{"compound": "Np2ZnRb2S6", "space_group": "C2/m, No. 12", "method": "r²SCAN+rVV10", "volume [Å3/atom]": 28.6}
{"compound": "In2Au10Ba", "space_group": "Fmmm, No. 69", "method": "r²SCAN", "volume [Å3/atom]": 20.6}
{"compound": "Au4Mg6Ba", "space_group": "P-6m2, No. 187", "method": "r²SCAN", "volume [Å3/atom]": 21.6}
{"compound": "Hg2BaRb2S4", "space_group": "C2/m, No. 12", "method": "r²SCAN+rVV10", "volume [Å3/atom]": 29.7}
{"compound": "ScAgCaCl6", "space_group": "P-31c, No. 163", "method": "r²SCAN+rVV10", "volume [Å3/atom]": 24.8}
{"compound": "Ag3I2Cl", "space_group": "P3m1, No. 156", "method": "r²SCAN+rVV10", "volume [Å3/atom]": 31.6}
{"compound": "Au2Cu6Mn", "space_group": "C2/m, No. 12", "method": "r²SCAN", "volume [Å3/atom]": 13.3}
{"compound": "CaMg2MnS4", "space_group": "I4/mmm", "method": "r²SCAN", "volume [Å3/atom]": 19.0}
{"compound": "SnAu2Sc2", "space_group": "P4/mbm, No. 127", "method": "r²SCAN", "volume [Å3/atom]": 20.4}
{"compound": "Al2AuAgCa", "space_group": "Imm2, No. 44", "method": "r²SCAN", "volume [Å3/atom]": 20.5}
{"compound": "Nb4CoNi", "space_group": "P4/mcc", "method": "r²SCAN", "volume [Å3/atom]": 15.5}
{"compound": "Ca3Si5", "space_group": "P-62m", "method": "r²SCAN", "volume [Å3/atom]": 22.3}
{"compound": "C16H13IN2O", "space_group": "P-1, No. 2", "method": "r²SCAN+rVV10", "volume [Å3/atom]": 10.2}
{"compound": "Sn5Mn3Br16", "space_group": "Cm, No. 8", "method": "r²SCAN+U+rVV10", "volume [Å3/atom]": 32.3}
{"compound": "Pd2Gd2O7", "space_group": "Fd-3m, No. 227", "method": "r²SCAN", "volume [Å3/atom]": 12.2}
{"compound": "Zr3NbN3", "space_group": "Cmcm", "method": "r²SCAN", "volume [Å3/atom]": 13.3}
{"compound": "RhCr3N", "space_group": "Pm-3m, No. 221", "method": "r²SCAN", "volume [Å3/atom]": 12.1}
{"compound": "Cd4Rh3Li", "space_group": "I4/mmm, No. 139", "method": "r²SCAN", "volume [Å3/atom]": 16.3}
{"compound": "Sn2Ga3Mg8", "space_group": "Cmmm, No. 65", "method": "r²SCAN", "volume [Å3/atom]": 23.0}
{"compound": "Ag4K2S3", "space_group": "C2/m, No. 12", "method": "r²SCAN", "volume [Å3/atom]": 22.9, "expt.": "volume 22.82 Å³/atom (diffraction)"}
{"compound": "UGaF6", "space_group": "Fm-3m, No. 225", "method": "r²SCAN+U", "volume [Å3/atom]": 25.1}
{"compound": "In5PtSc", "space_group": "P4/mmm, No. 123", "method": "r²SCAN", "volume [Å3/atom]": 22.4}
{"compound": "InNbZr2", "space_group": "P4/mmm, No. 123", "method": "r²SCAN", "volume [Å3/atom]": 21.3}
{"compound": "K3EuGe3O10H2", "space_group": "Pnma, No. 62", "method": "r²SCAN", "volume [Å3/atom]": 15.1, "expt.": "volume 15.11 Å³/atom (296 K, diffraction)"}
{"compound": "Hf3GeB", "space_group": "Cmcm, No. 63", "method": "r²SCAN", "volume [Å3/atom]": 17.5}
{"compound": "Sr2AuZn4Al3", "space_group": "P-4m2", "method": "r²SCAN", "volume [Å3/atom]": 20.8}
{"compound": "MnWV2", "space_group": "F-43m, No. 216", "method": "r²SCAN", "volume [Å3/atom]": 13.3}
{"compound": "TaV2Mo6", "space_group": "P-1", "method": "r²SCAN", "volume [Å3/atom]": 15.3}
{"compound": "Zn5Nb", "space_group": "Cmmm, No. 65", "method": "r²SCAN", "volume [Å3/atom]": 14.7}
{"compound": "Nb2LaN4", "space_group": "Cmcm, No. 63", "method": "r²SCAN", "volume [Å3/atom]": 12.5}
{"compound": "Cr2Rb2GeSe6", "space_group": "C2/m, No. 12", "method": "r²SCAN+rVV10", "volume [Å3/atom]": 26.1}
{"compound": "Ru2MoV5", "space_group": "I4/mmm, No. 139", "method": "r²SCAN", "volume [Å3/atom]": 13.5}